First-principles data

At the HSE06 level, the neutral O vacancy (V_O) in GaBO3 (space group P3121, #152) shows a vacancy-induced change in total magnetic moment of 0.00 Bohr magnetons.

At the HSE06 level, TaSbO4 (space group Pnna, #52) shows a calculated bandgap of 4.15 eV. As measured, TaSbO4 (Pna21) has a band gap of 3.7 eV (powder, diffuse reflectance).

At the r²SCAN level, KYCu2O4 (space group P4/mmm) shows a mass density of 5.09 g/cc, an E_compound − E_competing phases of 6 meV/atom and a cohesion energy of 4.91 eV/atom.

According to r²SCAN, the (0001) V5Ge3B surface (space group P63/mcm, #193) has a surface energy γ of 2.18 J m-2.

According to r²SCAN, the (11-22) CeRh3B2 surface (space group P6/mmm, #191) has a work function Φ of 3.61 eV.

According to r²SCAN, KCdGeAs2 (space group P-1) has a calculated smallest direct gap of 1.12 eV.

At the r²SCAN level, NbCo2B4 (space group Immm, #71) shows a magnetization M of 0.00 Bohr magnetons per atom.

According to r²SCAN+rVV10, In3GaP4 (space group I-42m) has a shear modulus G of 38 GPa and an E of 98 GPa.

According to HSE06, Mg2SnGeN4 (space group Pc, #7) has a magnetization M of 0.00 Bohr magnetons per atom.

At the HSE06 level, MgBeSn2P4 (space group I-4, #82) shows a calculated bandgap of 1.89 eV.

At the r²SCAN+rVV10 level, the (210) SrInBi surface (space group Pnma, #62) shows a surface energy γ of 0.51 J m-2.

At the r²SCAN level, Y3InN (space group Cmcm) shows a V/N of 22.9 Å3/atom.

According to r²SCAN+rVV10, Cu2HgSnTeSe3 (space group Cm, #8) has a V/N of 25.6 Å3/atom.

According to r²SCAN, the (0001) Li2CuGa3 surface (space group P3m1, #156) (slab: large) has a ΔE_ads(NH3) at the r²SCAN level of -0.66 eV.

At the HSE06 level, Ga2AlAs3 (space group I-4m2, #119) shows a calculated bandgap of 1.82 eV.

At the HSE06 level, Ag2ZnSnTeS3 (space group Cm, #8) shows a calculated bandgap of 0.90 eV.

At the band alignment in G0W0 (on r²SCAN's bands) level, the (10-10) TlBiO3 surface (space group R3c, #161) shows a G₀W₀ ionisation potential (IP) of 6.51 eV and a depth of the G0W0 conduction band minimum below the vacuum level at the most stable surface of 4.00 eV.

According to r²SCAN, RaSrNb4N8 (space group P-31m, #162) has a magnetization M of 0.00 Bohr magnetons per atom.

At the r²SCAN level, Y2In (space group Pnma) shows a V/N of 28.9 Å3/atom. When Y2In (P63/mmc) is measured, the volume is 28.26 Å³/atom (diffraction).

According to r²SCAN, GaAlN2 (space group Pna21) has a mass density of 4.76 g/cc, an E_compound − E_competing phases of 2 meV/atom and a cohesion energy of 5.14 eV/atom.

At the r²SCAN+rVV10 level, CaYBiS4 (space group P2/m) shows a V/N of 25.4 Å3/atom.

According to r²SCAN, a Be interstitial (Be_i) in Co5Ga (space group C2/m, #12) has a binding energy for single-Be insertion of -2.15 eV, a relaxation volume of one Be interstitial of 7.4 Å3 and a change in total magnetization of the cell upon insertion of one Be atom of -1.53 Bohr magnetons.

At the RPBE level, Co2AlSi2 (space group P-3m1) (remark: +0.63 eV on another face) shows a ΔE_N* − ΔE_O* (RPBE) of 0.951 eV.

According to r²SCAN with spin-orbit coupling, In2SnTe (space group I-42d, #122) has an E_inv (r2SCAN, negative for inverted bands) of 0.14 eV.

According to r²SCAN, the (610) surface of Pt2Ga (space group Pmma) has a surface energy γ of 1.49 J m-2.

At the r²SCAN+rVV10, against HSE06's band edges level, a H interstitial (H_i) in β-SnS (space group Cmcm, #63) shows a H⁺ interstitial formation energy at the valence band edge of 1.23 eV.

According to r²SCAN, the (001) Tc4Al3 surface (space group I4/mmm, #139) has a surface energy γ of 1.58 J m-2.

According to PBEsol, the (011) Y2Ni2Cu surface (space group Immm, #71) (no spin) has a surface energy γ of 1.43 J m-2.

According to r²SCAN, the (0001) surface of Ti3O (space group P-31c) has a work function Φ of 4.58 eV.

According to r²SCAN, the (10-12) surface of YCuSn (space group P63mc) has a surface energy γ of 1.21 J m-2.

At the r²SCAN level, tetragonal SrWO4 shows a r2SCAN high-frequency relative permittivity of 3.34.

At the r²SCAN+rVV10 level, Na2Te2O7 (space group Imma) shows a shear modulus G of 83 GPa and an E of 201 GPa.